First-principles data

SevenNet-0 (machine-learned potential) predicts that ordered Ge0.5Si5.5C (space group R3m, No. 160) (-2.4% [0001] uniaxial strain) has an E(ε) − E(0) of 4.070 meV per atom and a σ (uniaxial, tension positive) of -3.191 GPa.
Experimentally, BeO (P63mc) has a band gap of 10.6 eV (wurtzite). HISS predicts that wurtzite BeO (space group P63mc) has a theoretical band gap E_g of 11.00 eV.
LDA predicts that CuAu2PdIn (space group P3m1, No. 156) has a density of states N(E) averaged over approximately E_F ± 0.2 eV of 0.409 states/eV per atom.
HSE06 gives Au3NbSeS2Te (space group Cm, No. 8) an ω_max(Γ) of the simulation cell of 392.3 cm⁻¹ and a mixing enthalpy with respect to R3m Au3NbSe3Te and R3m Au3NbS3Te of -1.224 meV per atom.
r²SCAN-L gives SrNiZnAl2 (space group I4mm) an E_f of -0.35 eV atom⁻¹.
PBEsol predicts that Fe3Ni3Ga2 (space group Fmmm, No. 69) (remark: doubtful: it relaxed to a cell whose proportions differ from the given one's by over 8%) has a net spin moment of 1.01 Bohr magnetons per atom.
r²SCAN+D3(BJ)-ATM predicts that Sr6AsN (space group C2/m, No. 12) has a density of states N(E) averaged over approximately E_F ± 0.2 eV of 0.756 states/eV per atom.
r2SCAN predicts that CrMnCoSi (space group F-43m, No. 216) (remark: doubtful: the run may have ended in a false, metastable or unconverged electronic or spin state) has an E_f of -0.09 eV atom⁻¹.
HSEsol predicts that Ca2NbN3 (space group C2/c, No. 15) has a lowest zone-centre optic mode frequency (negative when imaginary) of 72.51 cm⁻¹.
HISS gives Rh5Pb3 (space group Cmmm) a theoretical band gap E_g of 0.00 eV.
PBEsol gives Ru5Al (space group P-62m, No. 189) an ab-plane electron-phonon resistivity at 300 K of 53.70 μΩ cm, an e-ph resistivity at 300 K (I ∥ c) of 57.37 μΩ cm, an electron-phonon coupling constant λ of 0.848 and a mean free path l_e of conduction electrons at 300 K of 1.899 nm.
HSE06 predicts that Co2AlGe2 (space group P-3m1, No. 164) has a lowest zone-centre optic mode frequency (negative when imaginary) of 157.9 cm⁻¹.